Simulation summary

Q: What does PET-OMAD-S (machine-learned potential) give for BaMgGa₄ [No. 191]?
A: The atomic volume is 22.2 Å³ per atom.

Q: What does MACE-MPA-0 (machine-learned potential) give for Sn₄SiGe₃ [No. 160]?
A: The atomic volume is 28.6 Å³ per atom.

Task: estimate the EAM (force field) result for W₅Mo₄ [No. 139] (under uniaxial strain of +1.5% in the [110] direction).
Answer: atomic volume 15.9 Å³ per atom

Q: What does PBEsol give for Ba2SbAsO6 [Cm]?
A: The atomic volume is 14.6 Å³ per atom.

Q: What does PBEsol give for Hf2ZrO [Cc]?
A: The atomic volume is 17.0 Å³ per atom.

Task: estimate the rev-vdW-DF2 result for SnZr₂Te₃Se₃ [No. 156].
Answer: atomic volume 28.3 Å³ per atom

Q: What does PBEsol give for RbBeP [No. 194]?
A: The atomic volume is 21.9 Å³ per atom.

Q: What does r2SCAN+D3(BJ) give for SeO₂ [No. 41] (remark: doubtful)?
A: The atomic volume is 15.8 Å³ per atom.
When SeO2 (P42/mbc) is measured, the volume is 14.75 Å³/atom (286 K, diffraction).

Task: estimate the vdW-DF-cx result for Pt2In3 [P-3m1] (-4.5% uniaxial strain along [0001]).
Answer: atomic volume 20.1 Å³ per atom

Task: estimate the r²SCAN result for MgZnMo₂N₄ [No. 164] (under uniaxial strain of -2.4% in the [0001] direction).
Answer: atomic volume 9.7 Å³ per atom

Q: What does SevenNet-l3i5 (machine-learned potential) give for Rb₂KRuF₆ [No. 225]?
A: The atomic volume is 18.9 Å³ per atom.

Task: estimate the r²SCAN result for LuHfTi₂N₄ [No. 10].
Answer: atomic volume 10.9 Å³ per atom

Q: What does OFR2 give for Pt₇Pd [No. 225]?
A: The atomic volume is 15.0 Å³ per atom.

Q: What does PBEsol give for Ti₃VMoC₅ [No. 8]?
A: The atomic volume is 9.7 Å³ per atom.

Task: estimate the r²SCAN result for Zr₂Ge [No. 129].
Answer: atomic volume 20.2 Å³ per atom

Task: estimate the r²SCAN result for B₂NP [No. 31].
Answer: atomic volume 8.7 Å³ per atom